DFT results

A15-type V3Ge / r2SCAN+D4 / formation enthalpy: -0.40 eV per atom; vs measured: formation enthalpy = -141.2 kJ/mol, or -0.3659 eV/atom (cubic, 298 K)
corundum-type Mg4Ta2O9 / DFT (PBEsol) / formation enthalpy: -2.89 eV per atom
B20 RuGe / DFT (PBEsol) / formation enthalpy: -0.31 eV per atom
Cs2HgSn3Se8 (space group P212121) / BEEF-vdW / formation enthalpy: -0.62 eV per atom
zinc arsenide Zn3As2 (space group P42/nmc, #137) / MACE-MPA-0 (a learned potential that was trained on PBE), at its own relaxed structure and not DFT's / formation enthalpy: -0.15 eV per atom; vs measured: formation enthalpy = -136 kJ/mol
ordered In0.5Al0.5P (space group I-42d, #122) / r2SCAN+D3 / formation enthalpy: -0.55 eV per atom
strontium boride SrB6 (space group Pm-3m, #221) / r2SCAN-L / formation enthalpy: -0.51 eV per atom; vs measured: formation enthalpy = -50.4 kcal/mol (298 K)
Pb4Ga4GeS12 (space group P-421c) / HSEsol / formation enthalpy: -0.68 eV per atom
corundum-type Mg4Nb2O9 / B3LYP / formation enthalpy: -3.05 eV per atom; vs measured: formation enthalpy = -4424 kJ/mol (powder, DSC heat of reaction of MgO with Nb2O5)
rhombohedral Bi2Te3 / LAK / formation enthalpy: -0.17 eV per atom; vs measured: formation enthalpy = -79.21 kJ/mol, or -0.1642 eV/atom (powder, 298 K, EMF of concentration cells)
EuF3 (space group Pnma) / r2SCAN+rVV10 / formation enthalpy: -4.06 eV per atom; vs measured: formation enthalpy = -1636 kJ/mol, or -4.238 eV/atom (298 K)
C15 YAl2 / vdW-DF3-opt2 / formation enthalpy: -0.56 eV per atom; vs measured: formation enthalpy = -160.4 kJ/mol (Calvet calorimetry)
Ba5(BO3)3F (space group Pnma, #62) / HSE06 hybrid DFT / formation enthalpy: -3.00 eV per atom
C15 CaAl2 (space group Fd-3m, #227) / optB88-vdW / formation enthalpy: -0.41 eV per atom; vs measured: formation enthalpy = -0.346 eV/atom
hexagonal ZnS / revPBE+D3 / formation enthalpy: -0.80 eV per atom; vs measured: ZnS (F-43m): formation enthalpy = -205.98 kJ/mol (298 K, more stable of two crystalline forms)
CdI2-type GeI2 / vdW-DF2 / formation enthalpy: -0.41 eV per atom; vs measured: formation enthalpy = -77.83 kJ/mol (powder, 298 K, solution calorimetry)
brucite Mg(OH)2 (space group P-3m1, #164) / r2SCAN+D4 / formation enthalpy: -1.90 eV per atom; vs measured: formation enthalpy = -924.8 kJ/mol, or -1.917 eV/atom (298.15 K, assessed experimental reference value)
cubic VO / BEEF-vdW / formation enthalpy: -1.73 eV per atom; vs measured: formation enthalpy = -2.238 eV/atom (face-centred cubic, 298 K)
C15 ScAl2 / revTPSS / formation enthalpy: -0.50 eV per atom; vs measured: formation enthalpy = -141.6 kJ/mol, or -0.4892 eV/atom (reaction calorimetry)
Co2TiGa (space group Fm-3m) / HSE06 hybrid DFT / formation enthalpy: -0.54 eV per atom; vs measured: formation enthalpy = -217 kJ/mol (give or take 0.027, at 298 K, by direct synthesis calorimetry)
scheelite-type NaIO4 / r2SCAN+rVV10, corrected for spin-orbit coupling / formation enthalpy: -0.73 eV per atom; vs measured: formation enthalpy = -429.3 kJ/mol (298.15 K)
MgCu2-type LuAl2 / revPBE+D3 / formation enthalpy: -0.50 eV per atom
orthorhombic Ba2SiO4 (space group Pnma) / SCAN / formation enthalpy: -3.29 eV per atom; vs measured: formation enthalpy = -2287.8 kJ/mol (298 K)
Bi2I4O13 (space group P212121, #19) / PBE+D3 / formation enthalpy: -0.64 eV per atom